Computed values

Task: estimate the GGA-PBEsol result for HfNbCN (#160).
Answer: theoretical density 10.97 g/cm^3, average distance from each atom to its closest neighbor 2.227 angstrom, lattice constant a 3.164 angstrom, lattice constant c 15.57 angstrom and mean distance d_avg of the 6 nearest atoms from the Hf site 2.248 angstrom

Q: What does LDA give for HfPtS₄ (#10) (+0.8% [001] uniaxial strain)?
A: The average electron effective mass is 0.42 m₀.

Task: estimate the GGA-PBE result for dicesium tin hexaiodide (#225) (-0.5% isotropic strain within the (110) plane).
Answer: V/N 48.2 Å³ per atom
When unstrained Cs2SnI6 (Fm-3m) is measured, the volume is 43.67 Å³/atom (293 K, diffraction).

Task: estimate the PET-MAD-S 1.6 (machine-learned potential) result for NbVO₅ (#8) (under biaxial strain of -3.6% in the (001) plane, other dimensions fixed).
Answer: energy difference ΔE with respect to the unstrained lattice 42.01 meV/atom and mean in-plane stress σ∥ (positive = tensile) -15.05 GPa

Task: estimate the PBE+D3(BJ) result for Ta₂WMoSe₈ (#156).
Answer: lattice constant a 3.351 angstrom, lattice constant c 25.35 angstrom, theoretical density 8.578 g/cm^3 and average distance from each atom to its closest neighbor 2.562 angstrom

Task: estimate the GGA-PBEsol result for PdPt₅GeSi₅ (#25).
Answer: theoretical bandgap 0.00 eV

Task: estimate the GGA-PBE result for orthorhombic ZnSiN2 (Pna21) (+3% uniaxial strain along [010], other dimensions held).
Answer: theoretical minimum direct band gap 3.246 eV

Q: What does GGA-PBE give for Cu₃Fe₂Ni₅ (#123)?
A: The E_form is 0.04 eV/atom.

Task: estimate the GGA-PBE result for diplatinum silicide (#139).
Answer: E_form -0.72 eV/atom
In the lab, it shows a formation enthalpy of -190 kJ/mol, or -0.64 eV/atom (298.15 K, calorimetry).

Task: estimate the GGA-PBE result for nickel trialuminide (#44).
Answer: DOS near EF (about ±0.2 eV) 0.393 states/eV per atom, average Fermi velocity 7.000 10⁵ m/s, polarization-averaged intraband plasma energy 6.693 eV and direction-averaged ρλ 9.490 10⁻¹⁶ Ω m²

Q: What does HSE give for copper monochloride (#225)?
A: The theoretical bandgap is 1.67 eV.
Experimentally, CuCl (phase not stated) has a band gap of 3.4 eV (4.2 K, direct).

Task: estimate the GGA-PBE result for SrMnNi₂Au₂ (#62).
Answer: lattice constant a 12.29 angstrom, unit cell dimension b 5.210 angstrom and lattice constant c 7.147 angstrom

Q: What does GGA-PBE give for In₃PAsSb (#8) (remark: without LO-TO splitting)?
A: The top zone-centre optical mode is 288 cm^-1.

Q: What does GGA-PBEsol give for Nd₂FeO₄ (#139)?
A: The net magnetic moment μ is 1.23 Bohr magnetons per atom.

Q: What does GGA-PBE give for LiMg6GaO8 (P4/mmm) (+2% uniaxial strain along [110], other dimensions held) (remark: doubtful)?
A: The harmonic mean of the directional hole effective masses is 1.450 m₀.

Q: What does PBE+U give for Gd₅Cu₂In₃ (#63)?
A: The net magnetic moment μ is 3.78 Bohr magnetons per atom.